Computed values

PBE gives trigonal NbMoN2 in P-3m1 an average volume per atom of 10.6 Å3/atom.
PBE predicts that cubic Hf3N4 in I-43d (remark: doubtful: it includes the strain energy of another functional's geometry) has a ΔEf of -1.57 eV/atom.
PBEsol predicts that orthorhombic Zr4SiC in Imma ((001)-plane biaxial strain: -0.8%) has a lattice parameter a of 6.707 Å, a cell length b of 6.964 Å, a c-axis length of 9.982 Å, a mass density of 5.770 g/cm³, a mean nearest-neighbor separation of 2.343 Å and a minimum first-shell coordination distance d_min of Si of 2.541 Å.
PBE+D3(BJ) predicts that trigonal ZrSe2 in P-3m1 has a lowest Γ-point phonon frequency excluding acoustic modes (imaginary reported as negative) of 100.6 cm^-1.
PBEsol gives galena (PbS) in Fm-3m a Hill shear modulus of 33.18 GPa, a Hill Young's modulus EH of 84.12 GPa, an elastic modulus C11 of 149.6 GPa, an elastic modulus C12 of 15.73 GPa, an elastic modulus C44 of 19.88 GPa and a Hill-averaged Poisson ratio of 0.268. As measured, it has a shear modulus of 31.9 GPa (295 K, Voigt-Reuss-Hill average of measured elastic constants), a Young's modulus of 83.3 GPa (galena), a C11 of 124 GPa (galena, 298 K), a C12 of 29.8 GPa (cubic), a C44 of 25 GPa (galena, single crystal, 298 K) and a Poisson's ratio of 0.28 (rock salt, ultrasonic sound velocity).
r2SCAN predicts that monoclinic Pb4S2SeTe in C2/m has a ΔEf of -0.62 eV/atom.
SCAN gives InGaTe2 in P4/ncc (remark: doubtful: it includes the strain energy of another functional's geometry) an energy per atom referenced to the P3m1 structure of 76.33 meV per atom.
PBE0@PBE gives a 2D form of Sn2SSe an E_vac − E_CBM of 2.84 eV.
PBEsol gives monoclinic TaNb3N4 in C2 (C2 ordering, 44% unlike pairs) a ΔEf of -1.38 eV/atom.
PBE+D3(BJ) gives trigonal W3VS7Se in P3m1 ((0001)-plane biaxial strain: -2%) a strain component in the direction normal to (0001) of 0.651 %.
rev-vdW-DF2 gives tetragonal SbAlO3 in P4mm a ΔEf of -2.27 eV/atom.
PBEsol gives monoclinic SnGe3Te4 in Cm a minimum first-shell coordination distance d_min of Ge of 2.830 Å and a longest center-to-vertex distance in the Ge coordination polyhedron of 3.140 Å.
PBEsol gives trigonal Mg4As2S in P3m1 a lattice parameter a of 4.376 Å, a c-axis length of 11.31 Å, a mass density of 2.471 g/cm³ and a mean nearest-neighbor separation of 2.464 Å.
MACE-MPA-0 (machine-learned potential) gives rhombohedral RuNiAg2 in R3m a Hill shear modulus of 47.64 GPa, a Hill Young's modulus EH of 127.6 GPa, an elastic modulus C11 of 240.2 GPa, an elastic modulus C12 of 112.2 GPa, an elastic modulus C13 of 73.09 GPa and an elastic modulus C33 of 203.0 GPa.
PET-MAD-S 1.6 (machine-learned potential) predicts that rhombohedral GaP in R-3m has a bulk modulus B of 77 GPa. Experiment gives GaP (zincblende, F-43m) a bulk modulus of 87.4 GPa (EXAFS).
HSE06@PBE predicts that trigonal Mg6S3Te2Se in P31m ((0001)-plane biaxial strain: +1%) has a calculated direct gap Eg,dir of 2.769 eV.